C10H12F2O2S [P2_1, no. 4] by HSE06 => calculated VBM–CBM gap 4.58 eV
RhGeTe4 [C2/m, no. 12] by r2SCAN+rVV10 => calculated VBM–CBM gap 0.00 eV
Mg2Ag6Al [P4_2/mnm, no. 136] by r²SCAN => calculated VBM–CBM gap 0.00 eV
Cs2HgOH [P21/m] by HSE06 => calculated VBM–CBM gap 0.00 eV
NiV11O18 [P1] by r2SCAN+U => calculated VBM–CBM gap 0.00 eV
Ac4BCl5 [Immm] by HSE06 => calculated VBM–CBM gap 0.00 eV
trirutile Cr2TeO6 by GW (G0W0 from r2SCAN) => calculated VBM–CBM gap 3.03 eV
K2Pa2Te5 [Cmce, no. 64] by HSE06 => calculated VBM–CBM gap 0.51 eV
HgInI [P3m1, no. 156] by HSE06 => calculated VBM–CBM gap 0.00 eV
SrTe3O8 [P4_2/m, no. 84] by GW (G0W0 from r2SCAN) => calculated VBM–CBM gap 4.30 eV
C20H26N4O6 [P-1, no. 2] by HSE06 => calculated VBM–CBM gap 4.59 eV
RuSi4P4 [P1, no. 1] by GW (G0W0 from r2SCAN) => calculated VBM–CBM gap 1.96 eV [measured: optical gap = 1.9 eV (at an unstated temperature, by diffuse reflectance)]
CoSbO2I [P2_1/m, no. 11] by HSE06 => calculated VBM–CBM gap 2.74 eV
CsPuSnTe3 [P21/m] by HSE06 => calculated VBM–CBM gap 1.31 eV
CrNi14Ge [P4/mmm] by r²SCAN => calculated VBM–CBM gap 0.00 eV
Ag4SnBr6 [Cm, no. 8] by r2SCAN+rVV10 => calculated VBM–CBM gap 1.19 eV
GdMo5O8 [P2_1/c, no. 14] by r2SCAN+U => calculated VBM–CBM gap 1.60 eV
Ba2GdRuO6 [Fm-3m, no. 225] by HSE06 => calculated VBM–CBM gap 2.20 eV
RbZnInBr4 [P2_1/m, no. 11] by HSE06 => calculated VBM–CBM gap 3.97 eV
C14H14CuN8O12 [P-1, no. 2] by HSE06 => calculated VBM–CBM gap 3.37 eV
RbYMnTe3 [Cmcm] by r2SCAN+rVV10 => calculated VBM–CBM gap 1.74 eV
Y4Ag3Sn [I4/mmm, no. 139] by r²SCAN => calculated VBM–CBM gap 0.00 eV
C18H13NO2 [P-1, no. 2] by HSE06 => calculated VBM–CBM gap 2.27 eV
Ta4S9Br8 [I4mm, no. 107] by HSE06 => calculated VBM–CBM gap 1.81 eV
In6SnI8 [R-3, no. 148] by r2SCAN+rVV10 => calculated VBM–CBM gap 2.12 eV
SrLa2Te3 [P-3m1] by HSE06 => calculated VBM–CBM gap 0.00 eV
YNiNpO6 [P-31c, no. 163] by HSE06 => calculated VBM–CBM gap 2.52 eV
Sr2CeThP4 [P2/m, no. 10] by r2SCAN+rVV10 => calculated VBM–CBM gap 0.77 eV
CsHgNbCl6 [P312, no. 149] by r2SCAN+rVV10 => calculated VBM–CBM gap 1.27 eV
SrCaGe4 [F-43m, no. 216] by HSE06 => calculated VBM–CBM gap 0.27 eV
TlEuI3 [Cmcm] by r2SCAN+rVV10 => calculated VBM–CBM gap 0.91 eV
RbMn3AlO8 [Cm, no. 8] by HSE06 => calculated VBM–CBM gap 3.26 eV